Calculated properties

compound & symmetry & case & theory & remark & result & experiment \\
\hline
Cu2TlTe2 & I4/mmm & Ag-for-Cu substitution, 1-in-10 replacement & r²SCAN & - & average DOS within approximately ±0.4 eV of the Fermi level 0.366 states/eV per atom & - \\
Ba2LaTaO6 & R-3 & - & r2SCAN+D3(BJ) & - & computed widest gap in the density of states around E_F 4.233 eV; computed energy gap between occupied and unoccupied states 4.233 eV & - \\
RuCoCu2 & P3m1 & (11-20) surface, 3.9 Å film & PBEsol & - & average DOS within approximately ±0.2 eV of the Fermi level 1.090 states/eV per atom; DOS spin polarization near E_F -20.52 %; largest atomic spin magnetic moment 1.736 Bohr magnetons & - \\
Ga3AlO6 & R3 & neutral O vacancy (site 2 of 2), 40-atom cell & HSE06@PBE & - & computed widest gap in the density of states around E_F 3.805 eV; computed energy gap between occupied and unoccupied states 3.805 eV & Al0.5Ga1.5O3 (alloy, monoclinic beta, C2/m): band gap = 5.15 eV (film, XPS energy loss onset) \\
HfCoNiSi2 & C2/m & (010) surface, 7.4 Å film & r²SCAN & - & mean nearest-neighbour (NN) spacing 2.320 Å; distance between the top and bottom atomic planes of the slab 5.935 Å; shortest interatomic distance 2.196 Å & - \\
PtNi4Al5 & P4/mmm & - & PET-OMat-S (machine-learned potential) & - & B_0 163 GPa & - \\
CoCuSi2 & Pmc21 & - & SevenNet-0 (machine-learned potential) & doubtful: it relaxed to a cell whose proportions differ from the given one's by over 8% & B_0 146 GPa & - \\
Ru3Co(001) surface & C2/m & film thickness 4.6 Å & r²SCAN & - & electron work function 4.89 eV & - \\
ordered Mg0.25Zn0.75O(010) surface & Amm2 & film thickness 11.9 Å & PBE & - & ionisation energy 5.90 eV & - \\
Zr2Sn2S5Se3 & Cm & Cl substituting for S (site 2 of 3), 1 in 10 & r²SCAN & - & ΔE_sub -0.94 eV & - \\
YScIn2N4 & R-3m & neutral Sc-on-Y antisite defect, 32 atoms per supercell, pure elements as reference & LAK & doubtful: it includes the strain energy of another functional's geometry & ΔE_f -0.33 eV & - \\
baddeleyite-type NbNO(001) surface & - & film thickness 5.1 Å & PBEsol & - & computed energy gap 1.66 eV & NbNO (P21/c): band gap = 2.1 eV (film) \\
GeSb2Te4 & R3m & two-dimensional structure, 1L & LDA & doubtful & E_vac − E_CBM 4.35 eV & - \\
Sr2CaO3 & P-3m1 & neutral Ca vacancy defect, biaxial ε_∥ = -2.4% in (0001) ({111} in cubic indices), 24 atoms/cell & PBE+D3(BJ) & - & computed widest gap in the density of states around E_F 3.401 eV; computed energy gap between occupied and unoccupied states 0.000 eV & - \\
La2B3C & Amm2 & - & r²SCAN & - & density 4.728 g/cm3; mean nearest-neighbour (NN) spacing 1.879 Å; unit cell dimension a 5.638 Å; b 5.747 Å; c 6.986 Å; avg. NN distance (C) 1.392 Å & - \\
RuCo2NiSi8 & Pmmm & - & r²SCAN & - & cell volume per atom 13.2 Å³/atom & - \\
YSc4InN6 & Cm & Ti-for-Sc substitution (site 3 of 4), 1-in-8 replacement & r²SCAN & - & computed widest gap in the density of states around E_F 0.897 eV; computed energy gap between occupied and unoccupied states 0.000 eV & - \\
TiVCo4Sn2 & P4/mmm & - & r2SCAN+rVV10 & - & net magnetization 0.62 μ_B/atom & - \\
ordered In0.5Al0.5GaO3 & R3 & - & PBEsol & - & mixing enthalpy with respect to R3 InGa3O6 and R3 InAl3O6 1.934 meV atom⁻¹ & - \\
ordered Sn0.5Si0.5C & P63mc & - & HSE06@PBE & - & computed widest gap in the density of states around E_F 2.442 eV; computed energy gap between occupied and unoccupied states 2.442 eV & - \\
1T-TiSe2 & P-3m1 & - & LDA & - & average DOS within approximately ±0.2 eV of the Fermi level 0.330 states/eV per atom; mean Fermi velocity ⟨v_F⟩ 4.287 10⁵ m/s & - \\
rock-salt TiC(110) surface & - & film thickness 4.6 Å & PBE & - & electron work function 4.01 eV & work function = 3.7 eV ((110) face) \\
TiTaAl4 & Amm2 & neutral Al vacancy defect (site 4 of 4), simulation box of 36 atoms & PBE & - & mean outward NN displacement Δr around the defect -0.025 Å; maximum host-atom displacement Δr_max 0.121 Å & - \\
zinc-blende InSb(110) surface & F-43m & film thickness 7.0 Å & PBE & - & E_vac − E_CBM 4.26 eV & electron affinity = 4.59 eV (single crystal, (110) face, photoelectric threshold minus gap) \\